Simulation summary

r2SCAN meta-GGA gives NaScSe2 (R-3m) an average volume per atom of 23.0 Å³ per atom.
r2SCAN+rVV10 gives PbGeTe2 (No. 160) an average volume per atom of 30.4 Å³ per atom.
r2SCAN+rVV10 predicts that NaNiGe (P4/nmm) has an average volume per atom of 18.0 Å³ per atom.
r2SCAN+rVV10 gives calcium hexafluorozirconate (No. 163) an average volume per atom of 15.6 Å³ per atom.
r2SCAN meta-GGA gives ZnS2 (P-421m) an average volume per atom of 21.4 Å³ per atom.
r2SCAN meta-GGA predicts that intermetallic HfZr2 (No. 191) has an average volume per atom of 22.6 Å³ per atom.
When YIn (Pm-3m) is measured, the volume is 27.65 Å³/atom (diffraction). r2SCAN meta-GGA gives B2 YIn (Pm-3m) an average volume per atom of 26.5 Å³ per atom.
r2SCAN meta-GGA predicts that palladium phosphide (Pd4P) (No. 114) has an average volume per atom of 14.6 Å³ per atom.
r2SCAN meta-GGA predicts that AcRh2 (Fd-3m) has an average volume per atom of 19.8 Å³ per atom.
r2SCAN+rVV10 gives actinium oxyfluoride (No. 166) an average volume per atom of 17.6 Å³ per atom.
DFT (PBE) gives Pa3O4N2Br (No. 160) (spin-paired calculation) an average volume per atom of 15.4 Å³ per atom.
r2SCAN meta-GGA gives Rb2CF6 (No. 81) an average volume per atom of 18.1 Å³ per atom.
r2SCAN+rVV10 predicts that silver hafnium chloride (Ag2HfCl6) (No. 162) has an average volume per atom of 23.7 Å³ per atom.
r2SCAN meta-GGA gives zirconium tantalum boride (ZrTa4B10) (No. 187) an average volume per atom of 9.8 Å³ per atom.
When ZnIn2S4 (R3m) is measured, the volume is 22.65 Å³/atom (diffraction). r2SCAN+rVV10 gives hexagonal zinc indium sulfide (No. 156) an average volume per atom of 22.7 Å³ per atom.
Experimentally, CdGeP2 (I-42d) has a volume of 22.15 Å³/atom (diffraction). r2SCAN+rVV10 predicts that chalcopyrite CdGeP2 (I-42d) has an average volume per atom of 22.2 Å³ per atom.
r2SCAN+D4 gives ZnSbO2Br (No. 63) an average volume per atom of 22.4 Å³ per atom.
DFT (PBEsol) gives cerium tantalum carbide (CeTaC2) (No. 62) an average volume per atom of 13.9 Å³ per atom.
As measured, WB (I41/amd) has a volume of 10.27 Å³/atom (diffraction). r2SCAN meta-GGA predicts that tetragonal tungsten monoboride has an average volume per atom of 10.4 Å³ per atom.
r2SCAN meta-GGA predicts that barium rhodium boride (Ba3Rh7B6) (No. 22) has an average volume per atom of 15.3 Å³ per atom.
r2SCAN meta-GGA gives K2Na2WO5 (C2/c) an average volume per atom of 16.4 Å³ per atom.
DFT (PBE) gives intermetallic BaLaRh4 (No. 216) an average volume per atom of 19.7 Å³ per atom.
r2SCAN meta-GGA gives terbium nickel telluride (Tb5Ni2Te2) (No. 63) (spin-paired calculation) an average volume per atom of 25.0 Å³ per atom.
DFT (PBE) gives magnesium copper arsenide (Mg3Cu5As4) (No. 99) an average volume per atom of 16.3 Å³ per atom.